First-principles data

PrMn2As3O12 (P2)
functional: r2SCAN
remark: 4f moments left out
largest atomic moment: 4.32 μB
magnetisation: 0.00 T
lead of parallel spins over the best other order: -5 meV per magnetic atom

Ba2Fe4Cr2O11 (C2)
functional: r2SCAN+U
largest atomic moment: 3.69 μB
magnetisation: 0.00 T
lead of parallel spins over the best other order: -221 meV per magnetic atom

Cr2TaO6 (P42/mnm)
functional: PBE
largest atomic moment: 2.04 μB
magnetisation: 0.61 T
size of the spin polarisation at Fermi level: 100 %
lead of parallel spins over the best other order: 28 meV per magnetic atom

beta-Mn2V2O7 (C2/m)
functional: r2SCAN+U
largest atomic moment: 4.13 μB
magnetisation: 0.83 T
lead of parallel spins over the best other order: 1 meV per magnetic atom
lab value: Mn2V2O7 (alpha, triclinic, P-1): ordered moment 5.19 μB (single crystal, for Mn, 4 K, single-crystal neutron diffraction refinement)

antiperovskite Fe3SnC (Pm-3m)
functional: r2SCAN
largest atomic moment: 2.20 μB
magnetisation: 0.00 T
size of the spin polarisation at Fermi level: 0.0 %
lead of parallel spins over the best other order: -63 meV per magnetic atom

RbFe4S5 (C2/m)
functional: r2SCAN
largest atomic moment: 3.12 μB
magnetisation: 0.00 T
lead of parallel spins over the best other order: -384 meV per magnetic atom

Mn7Rh3 (I41md)
functional: r2SCAN
remark: the magnetic order is undecided
largest atomic moment: 3.78 μB
magnetisation: 0.33 T
size of the spin polarisation at Fermi level: 18 %
lead of parallel spins over the best other order: -354 meV per magnetic atom

LiNiFeO3 (Pm)
functional: r2SCAN+U
largest atomic moment: 3.98 μB
magnetisation: 0.00 T
lead of parallel spins over the best other order: -96.1 meV per magnetic atom

MnFeF5·2H2O (Imma)
functional: r2SCAN+U
largest atomic moment: 4.24 μB
magnetisation: 0.00 T
lead of parallel spins over the best other order: -64 meV per magnetic atom
lab value: saturation moment per atom 0.192 μB (powder, spontaneous moment, low temperature, magnetization); MnFeF5(H2O)2 (phase not stated): ordered moment 4.93 μB (for Mn, 1.5 K, Mn2+, neutron powder diffraction)

SrFe2O6 (P-31m)
functional: r2SCAN+U
largest atomic moment: 2.64 μB
magnetisation: 0.00 T
lead of parallel spins over the best other order: -89 meV per magnetic atom

TlCrS2 (R3m)
functional: r2SCAN
remark: the magnetic order is undecided
largest atomic moment: 2.82 μB
magnetisation: 0.42 T
lead of parallel spins over the best other order: 1 meV per magnetic atom
lab value: TlCrS2 (phase not stated): saturation moment per atom 0.497 μB (powder, 3 K)

NpAl2 (Fd-3m)
functional: r2SCAN
largest atomic moment: 3.84 μB
magnetisation: 0.00 T
size of the spin polarisation at Fermi level: 0.0 %
lead of parallel spins over the best other order: -164 meV per magnetic atom
lab value: ordered moment 1.5 μB (polycrystal, for Np, neutron diffraction), saturation moment per atom 0.533 μB (0 K)

SrCoFeO4 (Cc)
functional: r2SCAN+U
largest atomic moment: 3.63 μB
magnetisation: 0.11 T
lead of parallel spins over the best other order: -288 meV per magnetic atom

Y2RuSi2 (C2/m)
functional: r2SCAN
largest atomic moment: 0.09 μB
magnetisation: 0.03 T
size of the spin polarisation at Fermi level: 45 %
lead of parallel spins over the best other order: 6 meV per magnetic atom

RbNaFe2O4 (Ama2)
functional: PBE
largest atomic moment: 3.19 μB
magnetisation: 0.00 T
lead of parallel spins over the best other order: -660 meV per magnetic atom

Na2FeSiS4 (I-4)
functional: r2SCAN
largest atomic moment: 3.28 μB
magnetisation: 0.00 T
lead of parallel spins over the best other order: -3 meV per magnetic atom

Mn2PN3 (Cc)
functional: r2SCAN+rVV10
largest atomic moment: 3.73 μB
magnetisation: 0.00 T
lead of parallel spins over the best other order: -446 meV per magnetic atom

Lu2NpSc2Pt5 (Cmcm)
functional: r2SCAN
largest atomic moment: 3.58 μB
size of the spin polarisation at Fermi level: 9 %

Rb3MnH5 (I4/mcm)
functional: r2SCAN
largest atomic moment: 3.43 μB
magnetisation: 0.00 T
lead of parallel spins over the best other order: -13 meV per magnetic atom

ThFeNi4 (F-43m)
functional: r2SCAN
largest atomic moment: 3.25 μB
magnetisation: 0.58 T
size of the spin polarisation at Fermi level: 49 %
lead of parallel spins over the best other order: 44 meV per magnetic atom

Yb2Ni2O7 (Fd-3m)
functional: r2SCAN+U
remark: the magnetic order is undecided
largest atomic moment: 0.92 μB
magnetisation: 0.20 T
lead of parallel spins over the best other order: 2 meV per magnetic atom

MoCl3 (P63/mcm)
functional: r2SCAN+rVV10
largest atomic moment: 1.82 μB
magnetisation: 0.00 T
lead of parallel spins over the best other order: -146.3 meV per magnetic atom

Rb4Mn3Br12 (C2/m)
functional: r2SCAN+U+rVV10
remark: the magnetic order is undecided
largest atomic moment: 4.51 μB
magnetisation: 0.06 T
lead of parallel spins over the best other order: -0.9 meV per magnetic atom

K2NiSb2 (Cmmm)
functional: r2SCAN
largest atomic moment: 0.33 μB
magnetisation: 0.00 T
size of the spin polarisation at Fermi level: 0.0 %
lead of parallel spins over the best other order: -9 meV per magnetic atom

NdZr2Mn6Si6 (I4/mmm)
functional: r2SCAN
remark: 4f moments left out; the magnetic order is undecided
largest atomic moment: 2.30 μB
magnetisation: 0.22 T
size of the spin polarisation at Fermi level: 0.0 %
lead of parallel spins over the best other order: -5 meV per magnetic atom

MnCuP (Pnma)
functional: PBE
largest atomic moment: 2.97 μB
magnetisation: 0.00 T
size of the spin polarisation at Fermi level: 0.0 %
lead of parallel spins over the best other order: -181 meV per magnetic atom

HfTaCo4Al2 (R-3m)
functional: r2SCAN
largest atomic moment: 1.04 μB
magnetisation: 0.33 T
size of the spin polarisation at Fermi level: 100 %
lead of parallel spins over the best other order: 12 meV per magnetic atom

Chevrel-phase SrMo6S8
functional: r2SCAN
largest atomic moment: 0.16 μB
magnetisation: 0.07 T
size of the spin polarisation at Fermi level: 19 %
lead of parallel spins over the best other order: 5 meV per magnetic atom

Ba8LaFe (P-3m1)
functional: PBEsol
largest atomic moment: 1.26 μB
size of the spin polarisation at Fermi level: 1 %

CeTiS2 (P-3m1)
functional: PBE
largest atomic moment: 0.59 μB
magnetisation: 0.00 T
size of the spin polarisation at Fermi level: 0.0 %
lead of parallel spins over the best other order: -2 meV per magnetic atom

NaPbTiOsO6 (F-43m)
functional: r2SCAN+rVV10
largest atomic moment: 1.09 μB
magnetisation: 0.00 T
size of the spin polarisation at Fermi level: 0.0 %

Mg3Fe3O8 (C2/m)
functional: r2SCAN+U
largest atomic moment: 3.74 μB
magnetisation: 0.00 T
lead of parallel spins over the best other order: -77 meV per magnetic atom